First-principles data

A (11-20)-oriented surface of Si2GeSn (space group P3m1) (hydrogen-terminated film, 8.1 Å thick) was studied in PBE, where its electron affinity equals 3.07 eV.
Within PBE, Al5P3Sb2 (space group R3m) is found to have a volume of 24.3 Å³/atom.
Within SCAN, AlGa2B3N6 (space group Cm) is found to have a calculated band gap of 3.53 eV.
An atomically thin sheet of Sb2SeTe2 (space group Pm) (3-layer stack) was studied in HSE06@PBE (remark: doubtful), where its ionization energy equals 4.99 eV.
A (1 0 0)-oriented surface of IrCu5 (space group C2/m) (6.3 Å slab) was studied in PBEsol, where its density of states within about 0.2 eV of the Fermi level equals 0.623 states/eV per atom.
In experiments on SiO2 (P41212), the shear modulus is 39.1 GPa (low cristobalite), the Young's modulus is 65.2 GPa (single crystal, Brillouin scattering), the C11 is 59.4 GPa (single crystal, Brillouin scattering), the C12 is 3.8 GPa (Brillouin scattering), the C13 is -4.4 GPa (Brillouin scattering) and the C33 is 42.4 GPa (Brillouin scattering). alpha-cristobalite SiO2 (space group P41212) was studied in PBEsol, where its shear modulus (Hill average) equals 39.55 GPa, its Young's modulus (Hill average) equals 59.69 GPa, its elastic constant C11 equals 52.01 GPa, its elastic constant C12 equals 3.47 GPa, its elastic constant C13 equals -8.10 GPa and its elastic constant C33 equals 43.80 GPa.
Within optB88-vdW, an atomically thin sheet of α-SnO (space group P4/nmm) (3-layer stack) is found to have a cleavage energy of 0.47 J/m2.
Within optB88-vdW, a (0001)-oriented surface of B6P (space group R-3m) (7.9 Å slab) is found to have an ionization energy of 5.65 eV.
Within PBE, the (010) surface of Sb4SeTe5 (space group C2/m) (4.2 Å film) is found to have an electron affinity of 3.56 eV.
Within r²SCAN, SnSi7 (space group P-4m2) is found to have a lattice constant a of 3.939 Å and a lattice constant c of 11.19 Å.
Within r2SCAN+rVV10, a sheet of TaMoS4 (space group Pmmn) (1 layer) is found to have a cleavage energy of 0.38 J/m2.
In experiments on bulk CrBr3 (R-3), the optical gap is 1.68 eV (4.2 K, optical absorption). A sheet of CrBr3 (space group R-3) (2 layers) was studied in HSE06 (remark: doubtful: the step to a band edge, which was taken from another method's bands, may not hold here), where its calculated band gap equals 2.94 eV.